First-principles data

[SevenNet-0+D3(BJ) (machine-learned potential)] Ca4PBiCl2 (P2/m, No. 10): bulk modulus K = 40 GPa
[PET-OMat-S (machine-learned potential)] CaWO4 (I41/a) (remark: without LO-TO splitting): highest phonon wavenumber at q = 0 (without LO–TO splitting) = 854 cm-1; vs measured: highest zone-centre phonon = 911 cm⁻¹ (room-temperature Raman scattering)
[SOGGA] NiAs-type PtSn (remark: without LO-TO splitting): highest phonon wavenumber at q = 0 (without LO–TO splitting) = 195 cm-1
[MS1] strontium scandate (SrSc2O4) (Ama2, No. 40): electron effective mass m* = 0.55 mₑ
[DFT (r2SCAN)] lutetium nickel borocarbide (LuNi2B2C) (I4/mmm, No. 139): mean atomic volume = 10 A^3/atom
[hybrid DFT (HSE06)] aluminum indium gold oxide AlIn2AuO6 (P-1, No. 2) (remark: doubtful): directional harmonic mean hole mass ⟨1/mh*⟩⁻¹ = 1.790 mₑ
[DFT (PBEsol)] CaIrGe3 (I4mm): bulk resistivity × MFP, basal plane = 23.56 10⁻¹⁶ Ω m², (ρλ)_c = 13.61 10⁻¹⁶ Ω m², Poisson's ratio from the Hill-averaged bulk and shear moduli = 0.336, polycrystalline longitudinal elastic wave velocity vl = 4.353 km/s, speed of sound (shear waves, polycrystal) = 2.163 km/s, θD from the mean sound velocity = 269.8 K
[rVV10] ordered Ge0.4Sn0.6S0.8Se1.2 (P3m1, No. 156): formation energy per atom = -0.3 eV/atom
[DFT (PBEsol)] barium manganese germanide BaMnGe (P4/nmm, No. 129), under 4 GPa: cell length a = 4.006 Å, c-axis lattice parameter = 7.924 Å, volumetric mass density = 6.917 g/cm³, mean NN distance = 2.671 Å, minimum first-shell distance around Ba = 3.168 Å, distance from Ba to its farthest first-shell neighbor = 3.168 Å; vs measured: BaMnGe (P4/nmm) at ambient pressure: a = 4.521, c = 7.906 Å (diffraction)
[DFT (PBEsol)] cobalt nickel phosphide CoNiP (P4/nmm, No. 129): bulk modulus K = 227 GPa
[PET-OMAD-S+D3(BJ) (machine-learned potential)] In2GaAlSb4 (R3m): elastic constant C44 = 19.70 GPa, Poisson's ratio from the Hill-averaged bulk and shear moduli = 0.298, empirical Vickers hardness estimate = 3.487 GPa, polycrystalline longitudinal elastic wave velocity vl = 3.810 km/s, speed of sound (shear waves, polycrystal) = 2.043 km/s, θD from the mean sound velocity = 217.4 K
[OFR2] HfNbCSn (P63mc) (remark: doubtful: it includes the strain energy of another functional's geometry): formation energy per atom = -0.7 eV/atom
[PBEsol+SOC] HfSiC2 (P3m1, No. 156), +1% [0001] uniaxial strain, lateral dimensions fixed: calculated lowest direct bandgap = 1.181 eV
[DFT (PBEsol)] vanadium molybdenum nitride VMoN (P4/nmm, No. 129): DOS near EF (about ±0.2 eV) = 0.555 states/eV per atom, isotropically averaged Drude plasma energy = 3.954 eV, free-carrier plasma energy in the ab plane = 4.103 eV, bare c-axis plasma frequency ωp,c = 3.638 eV, (ρλ)_avg over directions = 11.50 10⁻¹⁶ Ω m², bulk resistivity × MFP, basal plane = 10.98 10⁻¹⁶ Ω m²
[hybrid DFT (HSE06)] Pb4SiGe3 (P3m1): calculated energy gap = 0.0 eV
[r²SCAN+rVV10] InGa3PSb3 (P3m1), -3% uniaxial strain along [1-100]: mean atomic volume = 27 A^3/atom
[DD-RSH-CAM+SOC] 2H-WSe2 (P63/mmc), +4.5% shear strain between [1-100] and [11-20]: calculated lowest direct bandgap = 1.775 eV; vs measured: unstrained WSe2 (P63/mmc): smallest direct gap = 1.69 eV (0 K, reflectance of the A exciton)
[hybrid DFT (HSE06)] Mg6La4CdAg intermetallic (Fmm2, No. 42): formation energy per atom = -0.2 eV/atom
[DFT (LDA)] AuCdCuZn intermetallic (F-43m, No. 216): DOS near EF (about ±0.2 eV) = 0.250 states/eV per atom, Fermi-surface average of vF = 13.70 10⁵ m/s
[MACE-MPA-0 (machine-learned potential)] calcium bismuth oxide Ca5Bi2O2 (P4/mmm, No. 123): mean atomic volume = 25 A^3/atom
[evGW@r²SCAN] titanium rhodium arsenide TiRhAs (F-43m, No. 216), +1% strain applied along the [111] axis: calculated lowest direct bandgap = 1.862 eV
[DFT (LDA)] wurtzite beryllium oxide (P6_3mc, No. 186): calculated energy gap = 7.6 eV; vs measured: band gap = 10.4 eV
[DFT (r2SCAN)] strontium bismuth aluminum oxide SrBi2Al2O7 (R32, No. 155): mean atomic volume = 17 A^3/atom
[DFT (r2SCAN)] copper palladium arsenide CuPd5As (P4/mmm, No. 123): ρph(300 K) in the ab plane = 8.982 uOhm cm, c-axis electron-phonon resistivity at room temperature = 8.029 uOhm cm, electron-phonon coupling parameter = 0.203, electron mean free path at room temperature = 14.63 nm